Simulation summary

In the lab, BaO3Ti (phase not stated) shows an electron mass of 10 m_e (smallest effective mass, slightly oxygen-deficient). At the r²SCAN level, cubic BaO3Ti shows an electron effective mass of 0.62 m0.
At the optB88-vdW level, AlB2-type B2Zr [P6/mmm] shows a near-Fermi-level density of states (DOS, window half-width ≈ 0.2 eV) of 0.100 states/eV per atom.
According to PBEsol, Bi3SbSe3Te3 [Cm] ((001) plane strained biaxially by +3%) has a strain energy of 8.145 meV/atom and a direction-averaged in-plane stress σ_ip (positive for tension) of 1.388 GPa.
According to PBEsol, SnAsGe2 [Pmm2] (at 2 GPa) has an average Fermi velocity of 9.671 10⁵ m/s.
At the revTPSS level, CeZr [R-3m] shows a near-Fermi-level density of states (DOS, window half-width ≈ 0.2 eV) of 2.222 states/eV per atom and an average Fermi velocity of 2.841 10⁵ m/s.
At the LDA level, half-Heusler PtSbSc [F-43m] shows a harmonic mean of the directional hole effective masses of 0.172 m0.
At the r²SCAN level, Ge2ZnO3 [C2/m] shows a mean atomic volume of 13.6 Å³ per atom.
According to PET-OMat-S (machine-learned potential), Co6TiW [P-6m2] has a min. optical phonon freq. at Γ (imag. as negative) of 116.4 cm⁻¹.
At the r²SCAN level, layered LiNbO2 (P = 4.5 GPa) shows an electron effective mass of 1.62 m0.
At the PBEsol level, Cs2Pb2Br5I [Cmmm] (-0.8% biaxial strain in the (010) plane) shows a mean atomic volume of 41.4 Å³ per atom.
According to PBE, SeSn2Te [P-6m2] has a formation energy of -0.30 eV/atom.
According to PBE, HfSi2Ti [P2_1/m] has a d_min(Si–first shell) of 2.423 Å and a d_max from Si to its first coordination shell of 2.842 Å.
At the PBEsol level, HfTiCN [R3m] (on the lattice of HfZrCN) shows a near-Fermi-level density of states (DOS, window half-width ≈ 0.2 eV) of 0.350 states/eV per atom, an average Fermi velocity of 5.785 10⁵ m/s, an unscreened plasma energy averaged over polarisation directions of 5.608 eV, an in-plane Drude plasma frequency of 5.735 eV, a Drude ħω_p (c-axis component) of 5.344 eV and a ρ × λ (directional average) of 10.20 10⁻¹⁶ Ω m².
At the HSE06@PBE level, RbAgO [I4/mmm] (on the lattice of CsAgO) shows a calculated direct band gap of 2.865 eV.
At the optB88-vdW level, Hf2NbSi8Ti5 [Pmm2] ((010) plane strained biaxially by +2.4%) shows a near-Fermi-level density of states (DOS, window half-width ≈ 0.4 eV) of 0.578 states/eV per atom.
According to r²SCAN, C2CuFeO6 [R-3] ((0001) plane strained biaxially by -0.75%) has a magnetization M of 0.10 μB per atom.
At the SevenNet-0 (machine-learned potential) level, La2O6RuTi [P4/mmm] shows a formation energy of -2.66 eV/atom.
At the PBEsol level, wurtzite BeS [P6_3mc] shows an energy relative to zinc blende of 5.75 meV/atom.
In experiments on unstrained BN (hexagonal (h-BN), P63/mmc), the band gap is 5.8 eV (reflection). According to LDA, h-BN [P63/mmc] (+2% biaxial strain in the (0001) plane) has a calculated band gap of 3.24 eV.
At the PBE+D3(BJ) level, S7SeW4 [Pm] ([010] axis strained by +1%, remaining dimensions unchanged) shows an average nearest-neighbour interatomic distance of 2.417 Å, a d_min(Se–first shell) of 2.528 Å and a d_max from Se to its first coordination shell of 2.532 Å.
According to PBE, AuBi8Pd [C222] (-0.75% uniaxial strain parallel to [010]) has a near-Fermi-level density of states (DOS, window half-width ≈ 0.2 eV) of 0.558 states/eV per atom.
At the PBEsol level, Bi2LaLi [P4/nmm] (-0.75% uniaxial strain parallel to [110]) shows a calculated band gap of 0.00 eV.
At the r2SCAN+D3(BJ) level, SnBr4 [P21/c] shows an electron effective mass of 0.73 m0.
According to PBEsol, AlO6Y3 [Cm] ((001) plane strained biaxially by +1.2%) has an electron effective mass of 0.44 m0.
As measured, Pt (Fm-3m) has a volume of 15.08 Å³/atom (diffraction). According to GFN1-xTB (tight binding), Pt has a mean atomic volume of 17.3 Å³ per atom.
At the PBE level, Ruddlesden-Popper Ba2O4Ru shows a near-Fermi-level density of states (DOS, window half-width ≈ 0.4 eV) of 0.514 states/eV per atom.
According to PBEsol, Pt2Pd2GeSi3 [Pm] has a formation energy of -0.64 eV/atom.
At the CHGNet 0.3.0+D3(BJ) (machine-learned potential) level, S4TiZr [P-3m1] ((0001) plane strained biaxially by +2.4%) shows a mean atomic volume of 21.0 Å³ per atom.
According to HSE06@PBE, GeO4Si [Cc] (+2% biaxial (100) strain at constant perpendicular cell length) has a calculated direct band gap of 6.546 eV.
In the lab, unstrained OSn (P4/nmm) shows a volume of 18.13 Å³/atom (296 K, diffraction). According to PBE+D3(BJ), alpha-OSn ((001) plane strained biaxially by +2.4%) has a mean atomic volume of 18.0 Å³ per atom.
In the lab, B2Ti (P6/mmm) shows a volume of 8.59 Å³/atom (diffraction). According to PBE, AlB2-type B2Ti has a mean atomic volume of 8.5 Å³ per atom.
According to SevenNet-l3i5 (machine-learned potential), AlInO3 [R-3c] has a Voigt–Reuss–Hill shear modulus of 60.91 GPa, an aggregate Young's modulus Y (VRH) of 163.3 GPa, an elastic constant C11 of 290.0 GPa, an elastic constant C12 of 224.1 GPa, an elastic constant C13 of 69.58 GPa and an elastic constant C33 of 270.8 GPa.